Simulation summary

| Compound | Symmetry | System | Functional | Result | experiment |
|---|---|---|---|---|---|
| Br4 Sb4 Se3 Te1 | P3m1 | - | HSE06+D3 | computed lowest direct band-gap energy E_dir 1.439 eV; directional harmonic mean hole mass ⟨1/mh*⟩⁻¹ 0.866 mₑ | - |
| Bi1 O6 Pb2 Sc1 | Fm-3m | - | HSEsol | computed lowest direct band-gap energy E_dir 3.571 eV | - |
| Ba1 Bi2 Ca2 O1 Sr1 | I4mm | - | AK13 | computed lowest direct band-gap energy E_dir 1.520 eV | - |
| Al5 P1 Sb4 | I-4 | at 1.5 GPa | r2SCANh | computed lowest direct band-gap energy E_dir 2.250 eV | - |
| O4 Ti1 Zr1 | C2/m | - | PBEsol | computed lowest direct band-gap energy E_dir 3.418 eV | O4 Ti1 Zr1 (alloy, Pbcn): band gap = 3.65 eV (diffuse reflectance at room temperature) |
| Ca1 O8 P2 Ti1 | C2/m | +3.6% biaxial strain in (100), no Poisson relaxation | HSE06 | computed lowest direct band-gap energy E_dir 3.966 eV; median energy of optical transitions 10.94 eV | - |
| As1 B2 Ga1 N2 | Fmm2 | - | TPSS | computed lowest direct band-gap energy E_dir 1.218 eV | - |
| scrutinyite-type tin dioxide | - | - | DSH | computed lowest direct band-gap energy E_dir 4.011 eV; median energy of optical transitions 11.93 eV | SnO2 (Pbcn): band gap = 3.74 eV (film, optical transmission) |